- CaPtSn (101̄0) in #189, 19.1 Å film: HSE12s work function Φ 3.06 eV
- Zr3CoNiSi3 in Amm2: HSE06 hybrid DFT density of states N(E) averaged over approximately EF ± 0.4 eV 0.424 states/eV per atom
- KRuTeO₆ in #149, V_O (q = 0), 27-atom cell: GGA-PBEsol (remark: not the ground state; doubtful: the cell isn't fully relaxed) density of states N(E) averaged over approximately EF ± 0.4 eV 0.241 states/eV per atom, spin polarization P close to the Fermi level 8.04 %, total magnetic moment per cell 4.988 μB, largest atomic spin magnetic moment 1.493 μB
- HfNbNiGe2 in C2/m, Ti substituting for Hf, 1 in 6: r2SCAN meta-GGA density of states N(E) averaged over approximately EF ± 0.4 eV 0.489 states/eV per atom
- V2Pd2AgAu in C2: PET-OMat-S (machine-learned potential) ΔE_mix vs. C2/c VPdAu and C2/c VPdAg -3.294 meV/atom
- Ti2RhSi2 in C2/m: PET-OMat-S (machine-learned potential) volume per atom 15.0 Å³ per atom
- Y4Pt4GaSn in P4/m: r2SCAN meta-GGA mass per unit volume 10.20 g cm⁻³, mean nearest-neighbor separation 2.844 Å, unit cell dimension a 7.611 Å, lattice parameter c 3.723 Å, average distance between Sn and its 14 nearest neighbours 3.351 Å, average distance between Ga and its 14 nearest neighbours 3.276 Å
- KNaMg2P2 in P4mm, neutral Na-on-Mg antisite, 24-atom cell, from the pure elements: HSE06 hybrid DFT (remark: doubtful: it includes the strain energy of another functional's geometry) formation enthalpy 2.16 eV
- TaNb₂C₂ in #166, vanadium dopant on a niobium site, 1 in 14: HSE06 hybrid DFT density of states N(E) averaged over approximately EF ± 0.4 eV 0.319 states/eV per atom
- BaAg₂Bi₂ (100) in #129, 9.9 Å film: r2SCAN meta-GGA density of states N(E) averaged over approximately EF ± 0.2 eV 0.464 states/eV per atom
- TaS₅ in #11, free-standing 2D crystal, 1 layer: r2SCAN meta-GGA (remark: doubtful) work function Φ 4.93 eV
- YScRuAg in P4mm, (110) surface, 9.3 Å film: r2SCAN meta-GGA mean nearest-neighbor separation 2.751 Å, vertical distance between the film's topmost and bottommost nuclei 7.461 Å, shortest interatomic distance d_min 2.577 Å
- Ca₆PdAu₅ (010) in #65, 22.6 Å film: r2SCAN+SOC (remark: doubtful: it includes the strain energy of another functional's geometry) surface energy γ 0.73 J m-2
- ordered Mg₀.₂₅Hg₀.₇₅S₀.₂₅Te₀.₇₅ in #6: r2SCAN meta-GGA (remark: doubtful: it includes the strain energy of another functional's geometry) formation energy -0.44 eV atom⁻¹
- MgScCu₂Ga₂ in #164: PET-OMat-S (machine-learned potential) C44 32.30 GPa, Poisson's ratio νH in the Hill approximation 0.257, isotropic aggregate VP 4.910 km s⁻¹, polycrystalline shear wave velocity 2.808 km s⁻¹, elastic-constant Debye temperature TD 366.1 K
- PdF₄ in #109, Au_Pd, 1 in 8: SOGGA (remark: doubtful: it includes the strain energy of another functional's geometry) substitutional energy 1.86 eV
- HfCu₄Zn₄ in #139: r2SCAN meta-GGA density of states N(E) averaged over approximately EF ± 0.4 eV 0.314 states/eV per atom
- LaFeO3 in R-3c: HSE06 hybrid DFT largest atomic spin magnetic moment 4.131 μB [experimental value: LaFeO3 (orthorhombic perovskite, Pnma): ordered moment = 3.9 μB (for Fe)]
- HfMoGe in Pnma, (001) surface, 12.4 Å film: r2SCAN meta-GGA surface energy γ 2.29 J m-2
- ScInS₃ in #36, free-standing 2D crystal, 2 layers: rVV10 electron affinity χ 4.77 eV
- PtSSe in #166, vanadium dopant on a platinum site, 1 in 8: r2SCAN+rVV10 (remark: doubtful: it includes the strain energy of another functional's geometry) substitutional energy -0.93 eV
- Rh₅Ni (110) in #123, 5.7 Å film: r2SCAN meta-GGA (remark: doubtful) density of states N(E) averaged over approximately EF ± 0.2 eV 1.621 states/eV per atom
- Ni₈Ge in #139, V_Ni (q = 0) (next to 2 Ge and 10 Ni), 27-atom cell, Ge-rich: GGA-PBEsol formation enthalpy 1.15 eV
- In₂AlN₂As in #156, Si_As, 1 in 4: r2SCAN meta-GGA density of states N(E) averaged over approximately EF ± 0.4 eV 0.110 states/eV per atom
- Mn₂FeB₂ (101) in #127, 6.4 Å film: HISS (remark: doubtful) work function Φ 4.08 eV
- HgP₂ (100) in #96, 7.9 Å film: GGA-PBEsol electron affinity χ 4.65 eV
- Rh₈Pd in #139, Bᵢ (q = 0), 27-atom cell: r2SCAN meta-GGA density of states N(E) averaged over approximately EF ± 0.4 eV 1.394 states/eV per atom
- FrAg2CuSe2 in C2/m, neutral Ag vacancy, 24-atom cell: r2SCAN+D4 total magnetic moment per cell 1 μB, largest atomic spin magnetic moment 0.229 μB
- WSTe in #187, S_W (q = 0) (next to 6 S), 24-atom cell: HSE06+D3(BJ) calculated HOMO-LUMO gap 0.000 eV
- L10 NiFe in P4/mmm, Ge substituting for Fe, 1 in 16: GGA-PBEsol density of states N(E) averaged over approximately EF ± 0.4 eV 0.796 states/eV per atom, spin polarization P close to the Fermi level -28.87 %, total magnetic moment per cell 47.42 μB, largest atomic spin magnetic moment 2.598 μB
- Ag2SnTiS4 in Pmn21, (110) surface, 10.5 Å film: MVS calculated E_gap 1.68 eV
- CrO₂F₂ in #14, Nb_Cr, 1 in 8: optB88-vdW (remark: doubtful: it includes the strain energy of another functional's geometry) substitutional energy -0.93 eV